InKS₂ (C2/c)
functional: DFT-PBEsol
a-axis length: 10.986 Å
cell length b: 10.985 Å
length of lattice vector c: 14.968 Å
crystallographic angle β: 100.62 °

sperrylite (platinum diarsenide)
functional: DFT-PBEsol
a-axis length: 5.980 Å
experiment: a = 5.94 Å (sperrylite, pyrite type, X-ray diffraction)

dinickel phosphide (P6̄2m)
functional: AM05
a-axis length: 5.793 Å
length of lattice vector c: 3.311 Å
experiment: a = 5.865 Å (Fe2P type, annealed at 850 C, XRD)

gaspéite (nickel carbonate)
functional: AM05
a-axis length: 4.577 Å
length of lattice vector c: 14.603 Å
experiment: a = 4.598, c = 14.723 Å (calcite type, 299 K, X-ray diffraction)

rock-salt manganese sulfide
functional: revTPSS
a-axis length: 5.122 Å
experiment: a = 5.224 Å (rock salt, diffraction reference card)

FeB-type LaSi (Pnma)
functional: revPBE+D3
a-axis length: 8.345 Å
cell length b: 3.919 Å
length of lattice vector c: 5.956 Å
experiment: a = 8.38, b = 3.99, c = 6.02 Å (diffraction, on the paper's own axes)

Lu₅Si₃ (P6₃/mcm)
functional: r2SCAN+D3
a-axis length: 8.150 Å
length of lattice vector c: 6.084 Å
experiment: a = 8.21, c = 6.14 Å (Mn5Si3 type)

Rh₃Ce (Pm3̄m)
functional: r2SCAN+D4
a-axis length: 4.018 Å
experiment: a = 4.012 Å (Cu3Au type)

vacancy-ordered double perovskite cesium tin(IV) iodide
functional: HSEsol
a-axis length: 11.615 Å
experiment: a = 11.628 Å (cubic, powder, 298 K, XRD Rietveld refinement)

Cu2NiSn (Fm-3m)
functional: BEEF-vdW
a-axis length: 6.126 Å
experiment: a = 5.966 Å

lanthanum copper oxyselenide (P4/nmm)
functional: revTPSS
a-axis length: 4.043 Å
length of lattice vector c: 8.649 Å
experiment: a = 4.066, c = 8.812 Å

In₂HgTe₄ (I4̄2m)
functional: DFT-PBE
a-axis length: 6.319 Å
length of lattice vector c: 12.955 Å
experiment: a = 6.186, c = 12.37 Å (defect stannite)

CsPbI2Br (Pnma)
functional: RPBE
a-axis length: 9.288 Å
cell length b: 12.156 Å
length of lattice vector c: 9.072 Å

triclinic copper tungstate
functional: r2SCANh
a-axis length: 4.718 Å
cell length b: 4.862 Å
length of lattice vector c: 5.859 Å
unit cell angle ∠(b, c): 87.98 °
crystallographic angle β: 82.02 °
lattice angle γ: 87.05 °
experiment: a = 4.71, b = 5.845, c = 4.888 Å (on the paper's own axes)

MnP-type platinum silicide
functional: BEEF-vdW
a-axis length: 5.693 Å
cell length b: 3.616 Å
length of lattice vector c: 6.029 Å
experiment: a = 5.577, b = 3.587, c = 5.916 Å (diffraction, on the paper's own axes)

hcp thallium
functional: r2SCAN+rVV10
a-axis length: 3.487 Å
length of lattice vector c: 5.513 Å
experiment: a = 3.46, c = 5.52 Å (hcp, 298 K)